Calculated properties

Formula	Space group	System	measured	Functional	Remark	Result
NbSeTe	P-3m1, no. 164	-	-	PBE+D3(BJ)	doubtful	density of states N(E) averaged over approximately EF ± 0.4 eV 0.770 states/eV per atom
bronze-phase TiO2(100) surface	-	d_slab = 5.9 Å	TiO2 (rutile, P42/mnm): electron affinity = 4 eV (single crystal, vacuum-reduced n-type, derived using Au work function 4.9 eV, Au Schottky barrier height)	rev-vdW-DF2	-	electron affinity (EA) 4.9 eV
Al4AsP2Sb	Amm2, no. 38	-	-	PET-MAD-S 1.6 (machine-learned potential)	-	G_VRH 38.38 GPa; VRH Young's modulus 96.68 GPa; ω_max(Γ) of the simulation cell 408.2 cm-1; E_mix (ref. Al4As3Sb and Al4P3Sb, both Amm2) -0.270 meV/atom; Voigt-Reuss-Hill Poisson ratio ν_VRH 0.260; empirically estimated Vickers hardness 5.795 GPa
TiB	Pnma	(001) surface, 6.7 Å film	-	DFT-PBE	doubtful: it includes the strain energy of another functional's geometry	surface energy σ 3.1 J/m^2
Al2MnCu(110) surface	P4/mmm, no. 123	d_slab = 7.9 Å	-	WC	-	density of states N(E) averaged over approximately EF ± 0.2 eV 0.569 states/eV per atom; spin polarisation of the electronic states near the Fermi level -2.08 %; maximum atom-resolved spin moment 2.704 μB
BN	Fmm2	-	BN (cubic (β), F-43m): density = 3480 kg/m³	rev-vdW-DF2	-	unit cell dimension a 2.514 Å; b 6.598 Å; unit cell dimension c 4.348 Å; crystal density 2.286 g/cm³; mean distance to the closest neighbouring atom 1.450 Å; mean interlayer distance 3.299 Å
InAl2N3	Cmc2_1, no. 36	-	-	r2SCAN+D3(BJ)	-	volume 12 A^3/atom
Fe3Co2(0001) surface	R-3m, no. 166	d_slab = 4.1 Å	-	EAM (force field)	-	surface energy σ 2.2 J/m^2
CoNiSi4	P4/mmm	(101) surface, 9.3 Å film	-	SevenNet-0 (machine-learned potential)	-	surface energy σ 0.9 J/m^2
SnSSe	P3m1	Al substituting for Sn (next to 6 S), 25% Al	-	r2SCAN+rVV10	-	average bond length at the dopant site (6 nearest neighbors) 2.456 Å; relative change in volume per atom -5.848 %
SrPt2	Fd-3m, no. 227	-	a = 7.777 Å (C15 Cu2Mg type)	DFT-PBE	-	unit cell dimension a 7.880 Å
Na2S	Fm-3m, no. 225	-	volume = 23.39 Å³/atom (diffraction)	DFT (LDA)	-	volume 22 A^3/atom